Compound; Symmetry; System; Theory; Remark; Result; expt.
Ca6S5; C2/m, monoclinic; -; DFT-PBEsol; -; "Hill shear modulus 35.60 GPa; Young's modulus (Voigt–Reuss–Hill average) 86.95 GPa; ν (Hill average) 0.221; polycrystalline longitudinal sound velocity 6.302 km/s; transverse elastic wave velocity in the polycrystal 3.771 km/s; θD^el 429.7 K"; -
Ba3Cu2O5; Immm, orthorhombic; -; DFT-HSE06; -; computed band gap 0.0 eV; -
Y2HfNbSi2; P-4m2, tetragonal; -; PET-OMat-S (machine-learned potential); -; "stiffness matrix element C44 51.84 GPa; ν (Hill average) 0.317"; -
Ca4Zn2SbAsBi2; Cm, monoclinic; -; PET-MAD-S 1.6 (machine-learned potential); -; cell volume per atom 27 Å³ per atom; -
K2TeBr4I2; I4/m, tetragonal; -; HISS; -; θD^el 107.1 K; -
Sc3Al2GaN6; P3m1; -; DFT-PBEsol; -; "softest optical mode frequency at q = 0 (negative if unstable) 78.93 cm-1; ⟨ε∞⟩ 6.149; direction-averaged lattice contribution to the thermal conductivity at 300 K 39.43 W/mK; phonon thermal conductivity κph in the plane normal to c at 300 K 48.78 W/mK; isotopically pure lattice thermal conductivity κ_pure at 300 K, averaged over x, y and z 39.82 W/mK; zero-frequency electronic refractive index (directional average) 2.480"; -
CdHOBr; P6_3mc, hexagonal; -; DFT-HSE06; -; computed minimum direct energy gap 2.838 eV; -
K2CdSiS4; I-42m; -; DFT-PBEsol; -; "stiffness matrix element C13 10.55 GPa; stiffness matrix element C33 95.93 GPa; stiffness matrix element C44 8.67 GPa; ν (Hill average) 0.290; polycrystalline longitudinal sound velocity 3.897 km/s; transverse elastic wave velocity in the polycrystal 2.119 km/s"; -
cubic Rb2TeI6; -; -; DFT-r2SCAN; without LO-TO splitting; highest-frequency Γ mode without LO–TO splitting 159 cm-1; -
MoPd5; Cmmm; -; DFT-r2SCAN; -; θD^el 359.5 K; -
Sc2SeO; R-3m, rhombohedral; -; DFT-r2SCAN; -; "density ρ 5.007 g/cm^3; mean distance to the closest neighbouring atom 2.395 Å; lattice parameter a 3.457 Å; unit cell dimension c 17.78 Å; average nearest-neighbor distance at the 6-coordinate O site 2.287 Å"; -
3R-MoS2; R3m; -; HSE06+D3; without LO-TO splitting; highest-frequency Γ mode without LO–TO splitting 495 cm-1; MoS2 (P63/mmc): highest zone-centre phonon 470 cm⁻¹ (300 K, infrared reflectivity)
LuAuSSe; R-3m; on the lattice of LuAgSSe; DFT-HSE06; -; computed band gap 1.6 eV; -
Zn3Sn; R-3m, rhombohedral; -; DFT-PBEsol; -; bulk modulus K 65 GPa; -
In7P2As3Sb2; R3m; -; DFT-r2SCAN; without LO-TO splitting; highest-frequency Γ mode without LO–TO splitting 315 cm-1; -
Ti3Mo3Al2; Pmm2, orthorhombic; -; MACE-MPA-0 (machine-learned potential); -; "Hill shear modulus 85.00 GPa; Young's modulus (Voigt–Reuss–Hill average) 219.5 GPa; ν (Hill average) 0.291; polycrystalline longitudinal sound velocity 6.701 km/s; transverse elastic wave velocity in the polycrystal 3.637 km/s; θD^el 482.7 K"; -
Cu2InAlSe3S; P1; -; DFT-HSE06; -; computed minimum direct energy gap 1.635 eV; -
Sc4ZrCu; P4/mmm; -; DFT-r2SCAN; -; "lattice parameter a 3.206 Å; unit cell dimension c 12.92 Å; density ρ 4.184 g/cm^3; mean distance to the closest neighbouring atom 2.993 Å"; -
MgZrRhIn; F-43m, cubic; -; DFT (LDA); -; ΔEf -0.4 eV atom⁻¹; -
KIrO2; P6_3/mmc, hexagonal; -; DFT-r2SCAN; -; "softest optical mode frequency at q = 0 (negative if unstable) 52.21 cm-1; direction-averaged lattice contribution to the thermal conductivity at 300 K 47.47 W/mK; phonon thermal conductivity κph in the plane normal to c at 300 K 68.28 W/mK; phonon thermal conductivity along the c-axis at 300 K 5.827 W/mK; isotopically pure lattice thermal conductivity κ_pure at 300 K, averaged over x, y and z 50.89 W/mK"; -
CsLiCu2Br4; I222; -1% uniaxial strain along [100]; vdW-DF3-opt1; -; "energy relative to the unstrained structure 0.210 meV atom⁻¹; uniaxial tensile stress (negative in compression) -0.164 GPa"; -
W2Cu3Zn; P4/mmm, tetragonal; -; DFT-HSE06; doubtful: it includes the strain energy of another functional's geometry; ΔEf 0.3 eV atom⁻¹; -
FeNi2CuN; P4/mmm, tetragonal; -; r²SCAN+rVV10; -; "mean density of states in a window of roughly ±0.4 eV centred on EF 0.779 states/eV per atom; spin polarization around the Fermi energy -47.92 %; maximum atom-resolved spin moment 2.700 μ_B"; -
Cs3Ga3Sb2AsH3; R3, rhombohedral; -; LAK; -; ΔEf -0.5 eV atom⁻¹; -
In2Ga2AlAs5; I-4m2, tetragonal; -; r²SCANh+SOC; -; computed minimum direct energy gap 1.151 eV; -
CsInCdBr6; P312, trigonal; -; DFT-HSE06; -; computed band gap 3.9 eV; -
CaCdAl8O14; C2, monoclinic; -; mBEEF; -; computed band gap 4.1 eV; -
Sr2CdO2ClBr; I4mm, tetragonal; -; DFT-PBEsol; without LO-TO splitting; highest-frequency Γ mode without LO–TO splitting 569 cm-1; -
Co3PtSi8; Pm-3m, cubic; -; DFT-HSE06; -; "mean density of states in a window of roughly ±0.4 eV centred on EF 0.238 states/eV per atom; Hill shear modulus 45.04 GPa; Young's modulus (Voigt–Reuss–Hill average) 125.6 GPa; highest Γ-point phonon frequency of the simulation cell 464.9 cm-1; ν (Hill average) 0.395; polycrystalline longitudinal sound velocity 6.422 km/s"; -
Zr3N2; R-3m, rhombohedral; under 3 GPa; DFT-r2SCAN; -; cell volume per atom 14 Å³ per atom; -
TiAl2; P63/mmc; -; BEEF-vdW; doubtful: the average over energy may be far from the value at the Fermi level itself, and can even change the other way; mean density of states in a window of roughly ±0.4 eV centred on EF 0.516 states/eV per atom; -
ZrNiCuSi2; I-4m2; +2.4% uniaxial strain along [100]; HISS; -; computed band gap 0.0 eV; -